Crystal, Space group, Case, Theory, Remark, Calculated minimum vertical gap between the valence and conduction bands [eV], measured
Rb2AgVS4, Fddd, on the r2SCAN+rVV10 structure, r2SCAN0, -, 3.38, -
K3NaSn3Se8, "P4/nbm, #125", -, r2SCAN0, -, 3.44, -
B1 CsF, -, -, PBE0, -, 8.30, -
La2Zr2O7 pyrochlore, -, -, B3LYP, -, 6.01, -
Ca5(BO3)3F, "Cm, #8", -, r2SCAN0, -, 7.12, -
baddeleyite (ZrO2), -, -, BLYP, -, 3.72, "smallest direct gap = 5.3 eV (monoclinic, electron energy loss spectroscopy)"
orthorhombic LaScO3, "Pnma, #62", -, HSE06+D3, -, 5.91, band gap = 6.0 eV (onset of optical conductivity)
B2S3-I, -, -, DFT-PBE, it relaxed far from the starting structure, 2.59, -
Sr(NO3)2, Pa-3, -, B3LYP, -, 6.12, -
Cu3PS4, Pmn21, on the r2SCAN structure, DD-r2SCANH with spin-orbit coupling, -, 2.26, -
Zn2Mo3O8, "P63mc, #186", -, optB88-vdW, -, 1.67, "smallest direct gap = 1.9 eV (single crystal, photoelectrochemical photocurrent spectrum)"
wittichenite BiCu3S3, -, r2SCAN-optimized structure, PBEsol-1/2, -, 2.11, "BiCu3S3 (P212121): smallest direct gap = 1.18 eV (film, 80 K, optical absorption onset)"
Zn2MoO4(TeO3), "P21, #4", r2SCAN-optimized structure, G0W0@r2SCAN, -, 5.78, -
alpha-LiZnPO4, -, -, DFT (r2SCAN), -, 5.02, -
CsHoZnTe3, "Cmcm, #63", -, r2SCAN0, 4f levels left out, 3.04, "band gap = 2.12 eV (orthorhombic, approximate)"
zincblende AlP, "F-43m, #216", r2SCAN-optimized structure, r2SCAN0, -, 5.21, "smallest direct gap = 3.63 eV (zincblende, at zone centre, extrapolated to 0 K)"
Sr-åkermanite (Sr2MgSi2O7), "P-421m, #113", r2SCAN-optimized structure, DD-RSH-CAM with spin-orbit coupling, -, 9.03, -
zinc-blende CuCl, F-43m, on the r2SCAN structure, r2SCANh, -, 1.92, "band gap = 3.4 eV (sphalerite, 4.2 K, direct)"
CsYHgSe3, "Cmcm, #63", r2SCAN+rVV10 optimized structure, "G0W0@r2SCAN, plus r2SCAN's shift by spin-orbit coupling", -, 2.74, "optical gap = 2.54 eV (orthorhombic, single crystal, (001) face)"
MnPSe3, "R-3, #148", r2SCAN+rVV10 optimized structure, PBE0, -, 3.14, band gap = 2.5 eV
rhombohedral KIO3, R3m, -, HSEsol, -, 3.66, "KIO3 (P1): optical gap = 4.02 eV (single crystal, 298 K, optical absorption edge)"
Ga2Sn2S5, "Pna21, #33", -, "r2SCAN+rVV10, corrected for spin-orbit coupling", -, 1.86, -
Ca12Al14O33, "I-4, #82", r2SCAN-optimized structure, evGW0, -, 4.28, "Ca12Al14O33 (I-43d): band gap = 6.5 eV (undoped insulator, to cage conduction band)"
barite-type BaCrO4, -, r2SCAN-optimized structure, HISS, -, 5.03, band gap = 2.6 eV
Tl2O, "R-3m, #166", -, B3LYP, it relaxed far from the starting structure, 2.23, -
RbInS2, "C2/c, #15", r2SCAN+rVV10 optimized structure, DD-r2SCANH with spin-orbit coupling, -, 4.21, -
BiCdO2Cl, "P21/m, #11", -, SCAN, -, 3.49, -
B4 ZnO, -, r2SCAN-optimized structure, r2SCAN0, -, 3.53, band gap = 3.2 eV (bulk)
rocksalt VO, "Fm-3m, #225", -, HSE06+D3, -, 3.47, -
NaH3Se2O6, "P21/c, #14", -, hybrid DFT (HSE06), -, 6.11, "optical gap = 4.95 eV (α, single crystal, 293 K, optical absorption edge)"
KBH4, P42/nmc, -, r2SCAN0, -, 8.40, -
Ag2VI3O11, Pbca, on the r2SCAN+rVV10 structure, HSE06 with spin-orbit coupling, -, 2.07, -